{"formula": "hexagonal Mg2ZnO3", "sg": "No. 187", "case": "ε_[1-100] = +1.2%, uniaxial", "xc": "HSE06@PBE", "calculated smallest valence-to-conduction band gap at the same k-point [eV]": 4.014}
{"formula": "cubic As", "sg": "No. 229", "observed": "As (R-3m): volume = 21.33 Å³/atom (78 K, diffraction)", "xc": "PBE+D3(BJ)", "volume [Å³/atom]": 18.1}
{"formula": "rutile-type SiO2", "case": "sheared by +4.5% between the [001] and [110] axes", "observed": "unstrained SiO2 (P42/mnm): optical gap = 8.75 eV (single crystal, 290 K, optical absorption threshold)", "xc": "HSE06@PBE", "calculated VBM–CBM gap [eV]": 7.69}
{"formula": "LaNi2Si", "sg": "R-3m", "case": "+2.25% shear strain between [0001] and [11-20]", "xc": "PBEsol", "DOS within ~0.2 eV of EF [states/eV per atom]": 0.708, "average electron speed at the Fermi level [10⁵ m/s]": 4.211, "strain energy Es [meV per atom]": 0.323, "shearing stress [GPa]": 0.298}
{"formula": "trigonal InAl2P2Sb", "sg": "No. 156", "xc": "PET-MAD-S 1.6 (machine-learned potential)", "C44 [GPa]": 24.51, "Poisson's ratio (Hill)": 0.295, "HV (empirical estimate) [GPa]": 4.559, "polycrystalline longitudinal elastic wave velocity vl [km s⁻¹]": 5.160, "speed of sound (shear waves, polycrystal) [km s⁻¹]": 2.782, "elastic Debye temperature θD [K]": 316.2}
{"formula": "rhombohedral SnGeSi8C10", "sg": "No. 160", "xc": "PET-MAD-S 1.6 (machine-learned potential)", "heat of formation [eV per atom]": -0.09}
{"formula": "monoclinic WTi3O8", "sg": "No. 10", "case": "under 5 GPa pressure", "xc": "LDA (VWN)", "calculated VBM–CBM gap [eV]": 0.00}
{"formula": "rhombohedral PbRe2O6", "sg": "No. 166", "case": "ε_[0001] = -1.2%, uniaxial", "xc": "PET-MAD-S 1.6 (machine-learned potential)", "volume [Å³/atom]": 12.7}
{"formula": "marcasite-type RuAs2", "sg": "Pnnm", "xc": "LDA", "Voigt–Reuss–Hill shear modulus [GPa]": 118.8, "aggregate Young's modulus Y (VRH) [GPa]": 291.4, "Poisson's ratio (Hill)": 0.226, "polycrystalline longitudinal elastic wave velocity vl [km s⁻¹]": 6.286, "speed of sound (shear waves, polycrystal) [km s⁻¹]": 3.740}
{"formula": "Sn4SeSTe2", "sg": "P2/m", "xc": "PBEsol", "calculated VBM–CBM gap [eV]": 0.00}
{"formula": "Cu3As", "sg": "Pm-3m", "xc": "PBE", "DOS within ~0.2 eV of EF [states/eV per atom]": 0.296}
{"formula": "rhombohedral BiScSe2Te", "sg": "No. 160", "xc": "PET-MAD-S 1.6+D3(BJ) (machine-learned potential)", "remark": "without LO-TO splitting", "highest-frequency Γ mode without LO–TO splitting [cm⁻¹]": 250}
{"formula": "Ni2AgCuAl2", "sg": "Amm2", "case": "+1.2% biaxial strain in the (001) plane", "xc": "PBEsol", "a [angstrom]": 4.073, "b [angstrom]": 5.265, "lattice constant c [angstrom]": 8.500, "ρ_calc [g cm⁻³]": 6.245, "nearest-neighbor distance averaged over all atoms [angstrom]": 2.437, "minimum first-shell distance around Al [angstrom]": 2.411}
{"formula": "cubic Na2TaNbO6", "sg": "No. 225", "case": "ε_[110] = +2%, uniaxial", "xc": "PBEsol", "calculated VBM–CBM gap [eV]": 1.84}
{"formula": "orthorhombic Ba3SrSi8", "sg": "No. 65", "xc": "PET-OMAD-S (machine-learned potential)", "remark": "without LO-TO splitting", "highest-frequency Γ mode without LO–TO splitting [cm⁻¹]": 419}
{"formula": "orthorhombic TiMoH", "sg": "No. 38", "case": "-2.4% biaxial strain in (001), no Poisson relaxation", "xc": "PBEsol", "calculated VBM–CBM gap [eV]": 0.00}
{"formula": "alpha-cristobalite-like CO2", "xc": "PET-MAD-S 1.6 (machine-learned potential)", "C44 [GPa]": 202.7}
{"formula": "trigonal MgCdZnO3", "sg": "No. 164", "case": "ε_biax = +1% in the (11-20) plane", "xc": "SevenNet-l3i5 (machine-learned potential)", "volume [Å³/atom]": 11.2}
{"formula": "trigonal Cs4BiTaH12", "sg": "No. 164", "xc": "PET-MAD-S 1.6+D3(BJ) (machine-learned potential)", "lowest q = 0 optical phonon frequency ν_opt (minus sign if imaginary) [cm⁻¹]": -145.8}
{"formula": "Zn2TiSnO6", "sg": "R3", "case": "on the lattice of Cd2TiSnO6", "xc": "PBEsol", "CBM effective mass [m₀]": 0.33}
{"formula": "monoclinic Ta2H", "sg": "No. 12", "observed": "Ta2H (phase not stated): formation enthalpy = -32.6 kJ/mol, or -0.113 eV/atom (single crystal, 298 K)", "xc": "PBE", "heat of formation [eV per atom]": -0.09}
{"formula": "trigonal Ge3SiC2", "sg": "No. 156", "case": "under 0.5 GPa pressure", "xc": "r²SCAN", "volume [Å³/atom]": 15.5}
{"formula": "monoclinic Mg3Zn3W2N8", "sg": "No. 6", "xc": "SevenNet-l3i5 (machine-learned potential)", "remark": "without LO-TO splitting", "highest-frequency Γ mode without LO–TO splitting [cm⁻¹]": 835}
{"formula": "Nb6SiC2N3", "sg": "Amm2", "case": "-0.8% uniaxial strain along [001]", "xc": "PBE", "volume [Å³/atom]": 12.1}